Task: estimate the PBEsol+SOC result for ordered Ti₀.₂₅Hf₀.₂₅Zr₀.₅ (space group P4/mmm, #123).
Answer: electronic DOS in a window of about ±0.2 eV centered on the Fermi energy 1.573 states/eV per atom and average band velocity magnitude at EF 3.736 10⁵ m/s

Task: estimate the DFT (PBEsol) result for K2CdO2 (space group I4/mmm).
Answer: mean atomic volume 20.8 Å^3/atom
Experiment gives K2CdO2 (Pbcn) a volume of 19.20 Å³/atom (diffraction).

Q: What does DFT (PBEsol) give for AlAuMg (space group Cmcm, #63)?
A: The enthalpy of formation is -0.44 eV/atom.

Task: estimate the MACE-MPA-0 (machine-learned potential) result for Mg3ZnO4 (space group Imm2).
Answer: mean atomic volume 11.4 Å^3/atom

Q: What does N12 give for BIn₃N₃P (space group P3m1, #156) ((11-20) in-plane biaxial strain of +2%, no out-of-plane cell relaxation)?
A: The strain energy per atom is 11.25 meV/atom and the half-trace of the in-plane stress tensor (compression negative) is 6.204 GPa.

Task: estimate the r2SCAN meta-GGA result for C₂MgNa₂O₆ (space group R-3m, #166).
Answer: mean atomic volume 10.5 Å^3/atom
Measurements on C2MgNa2O6 (R-3) find a volume of 10.54 Å³/atom (diffraction).

Q: What does r2SCAN meta-GGA give for NbS₄Sc (space group C2/m, #12) (remark: doubtful)?
A: The hole effective mass (harmonic mean over directions) is 1.078 m_0.

Task: estimate the DFT (PBEsol) result for O₈ScV₂Y (space group I-4, #82).
Answer: theoretical electronic band gap 2.43 eV

Task: estimate the DFT-LDA result for C₈Ge₃Mo₂Ti₃ (space group P3m1, #156).
Answer: electronic DOS in a window of about ±0.4 eV centered on the Fermi energy 0.348 states/eV per atom

Task: estimate the r2SCAN meta-GGA result for Ba9Te2Se (space group C2/m).
Answer: B0 13 GPa

Q: What does DFT (PBEsol) give for CaP₄Zn₅ (space group P-3m1, #164)?
A: The electronic DOS in a window of about ±0.2 eV centered on the Fermi energy is 0.115 states/eV per atom.

Task: estimate the HSE06 hybrid DFT result for BeCdO2 (space group I-42d) (at 6 GPa).
Answer: theoretical smallest valence-to-conduction band gap at the same k-point 3.119 eV